Calculated properties

| formula | symmetry | system | functional | remark | result | expt. |
|---|---|---|---|---|---|---|
| cubic InIr4LiO8 | F-43m | under biaxial strain of +2% in the (001) plane, other dimensions fixed | DFT (PBE) | doubtful | strain energy 7.638 meV per atom | - |
| orthorhombic VOF3 (vanadyl trifluoride) | Pnc2 | biaxially strained by +1.5% in the (100) plane | PET-OMat-S+D3(BJ) (machine-learned potential) | - | average volume per atom 14.1 Å^3/atom | unstrained VOF3 (P21/c): volume 13.02 Å³/atom (183 K, diffraction) |
| orthorhombic ordered Mg0.5Zn0.25Hg0.25S0.25Te0.75 | Pmm2 | biaxially strained by -1% in the (001) plane | DFT-LDA | - | directional harmonic mean hole mass ⟨1/mh*⟩⁻¹ 0.510 m_e | - |
| tetragonal AuFe2GeSr | P4/nmm | - | DFT (PBE) | - | net magnetization 0.00 μB/atom | - |
| spinel iron thiochromite | Fd-3m | biaxially strained by -1% in the (001) plane | DFT (PBE) | not the ground state | largest atomic spin magnetic moment 3.105 μ_B; strain energy 1.538 meV per atom; direction-averaged in-plane stress σip (positive for tension) -1.225 GPa | FeCr2S4 (Fd-3m): ordered moment 4.2 μB (for Fe, at 4.2 K, by neutron diffraction, on a powder) |
| trigonal ordered Hg0.5Zn0.5S | P3m1 | biaxially strained by -1% in the (10-10) plane | DFT (PBEsol) | - | calculated smallest direct gap 0.400 eV | - |
| HfZrTi2N4 | Fmmm | - | r2SCAN meta-GGA | - | electronic DOS in a window of about ±0.4 eV centered on the Fermi energy 0.410 states/eV per atom; total-energy difference E − E(ordered I-4m2) 6.877 meV per atom | - |
| zinc-blende beryllium sulphide | F-43m | - | DFT (PBE) | - | average volume per atom 14.5 Å^3/atom | - |
| Mn2P2S3Se3 | Cm | -1% biaxial strain in the (001) plane | rev-vdW-DF2 | - | largest atomic spin magnetic moment 4.126 μ_B; strain energy 1.730 meV per atom; direction-averaged in-plane stress σip (positive for tension) -1.223 GPa | unstrained MnPS1.5Se1.5 (alloy, layered rhombohedral, MnPSe3 type, R-3): ordered moment 4.37 μB (for Mn, 15 K, neutron magnetic PDF) |
| SiO2 | C2/c | - | rigid-ion Morse (force field) | - | average volume per atom 13.3 Å^3/atom | SiO2 (P3221): volume 12.55 Å³/atom (diffraction) |
| NiW2 | Fm-3m | - | DFT (PBE) | doubtful | mean Fermi velocity ⟨vF⟩ 3.521 10⁵ m/s | - |
| Ga3AlN4 | P-43m | -1% biaxial strain in the (001) plane | AM05 | - | calculated energy band gap 2.40 eV | Ga3AlN4 (alloy, P63mc): band gap 3.95 eV (film, 106 nm, 300 K, spectroscopic ellipsometry) |
| SrGe2 | P-3m1 | - | r2SCAN meta-GGA | - | average volume per atom 25.4 Å^3/atom | volume 25.11 Å³/atom (diffraction) |
| rhombohedral CrNaSe2 | R-3m | - | SCAN | - | largest atomic spin magnetic moment 3.069 μ_B | ordered moment 2.36 μB (for Cr, powder neutron diffraction) |
| orthorhombic C3GeSi4 | Amm2 | - | DFT (PBEsol) | - | average volume per atom 12.6 Å^3/atom | - |
| rhombohedral CGeSi3 | R3m | - | MACE-MPA-0 (machine-learned potential) | - | shear modulus (VRH average) 39.90 GPa; VRH-averaged elastic modulus E 104.7 GPa; elastic modulus C11 135.1 GPa; elastic modulus C12 58.01 GPa; elastic modulus C13 64.52 GPa; elastic modulus C33 210.9 GPa | - |
| trigonal MoS8VW2 | P3m1 | P = 1 GPa | PBE+D3(BJ) | - | cell parameter a 3.141 Å; length of lattice vector c 23.63 Å; density 6.340 g/cm³; average nearest-neighbour interatomic distance 2.386 Å | - |
| monoclinic HfS4Sn | P2_1/c | - | DFT (PBE) | doubtful: the gap is so narrow that the bands may be inverted | directional harmonic mean hole mass ⟨1/mh*⟩⁻¹ 0.409 m_e | - |
| orthorhombic AsGa5NP3 | Imm2 | - | DFT (PBEsol) | - | calculated energy band gap 0.46 eV | - |
| CaGe2 | P-3m1 | - | PBE+D3 | doubtful: it includes the strain energy of another functional's geometry | total energy with respect to the R-3m structure 14.91 meV per atom | - |
| cubic Fe5Pt3 | Im-3m | - | EAM (force field) | - | lowest optical phonon frequency at Γ (imaginary shown as negative) 78.56 cm-1 | - |
| tetragonal Na2PbS4Sr | I-42m | lattice fixed to that of Na2SrGeS4 | HSE06@PBE | - | calculated smallest direct gap 2.774 eV | - |
| monoclinic Bi2FeO6Ti | C2/m | - | LDA+U | doubtful | net magnetization 0.45 μB/atom | - |
| tetragonal Al3CdNi12 | P4/mmm | - | DFT-LDA | - | net magnetization 0.14 μB/atom | - |
| orthorhombic Pb2ScSbO6 (lead scandium antimonate) | Amm2 | - | DFT (PBEsol) | - | directional harmonic mean hole mass ⟨1/mh*⟩⁻¹ 0.614 m_e | - |
| rhombohedral CN3Ti4 | R-3m | biaxially strained by +1.5% in the (0001) plane | DFT (PBEsol) | - | average volume per atom 9.6 Å^3/atom | - |
| BP | P-6m2 | - | SevenNet-l3i5 (machine-learned potential) | doubtful: it relaxed to a cell whose proportions differ from the given one's by over 8% | average volume per atom 10.9 Å^3/atom | BP (F-43m): volume 11.77 Å³/atom (diffraction) |
| orthorhombic ordered Ga0.5Al0.5P0.5Sb0.5 | I2_12_12_1 | +5.4% [100]/[001] shear strain | DFT (PBEsol) | doubtful: the gap is so narrow that the bands may be inverted | directional harmonic mean hole mass ⟨1/mh*⟩⁻¹ 0.138 m_e | - |
| cubic Co3Fe | Pm-3m | - | WC | - | net magnetization 1.84 μB/atom | - |
| hexagonal AgAs2AuBa2 | P-6m2 | - | MACE-MPA-0 (machine-learned potential) | - | elastic modulus C44 26.10 GPa; VRH Poisson's ratio 0.240; longitudinal wave velocity of the polycrystalline aggregate 3.516 km s⁻¹; shear sound speed (polycrystalline) 2.055 km s⁻¹; elastic Debye temperature θD 222.9 K | - |
| orthorhombic LiInSe2 (LISe) | Pna2_1 | biaxially strained by -2% in the (010) plane | PBEsol+D3 | - | directional harmonic mean hole mass ⟨1/mh*⟩⁻¹ 0.466 m_e | - |
| tetragonal Mg2SrTl | P4/mmm | - | PET-MAD-S 1.6 (machine-learned potential) | doubtful: it relaxed to a cell whose proportions differ from the given one's by over 8% | shear modulus (VRH average) 13.87 GPa; VRH-averaged elastic modulus E 35.89 GPa; elastic modulus C11 43.57 GPa; elastic modulus C12 15.10 GPa; elastic modulus C13 25.20 GPa; elastic modulus C33 46.50 GPa | - |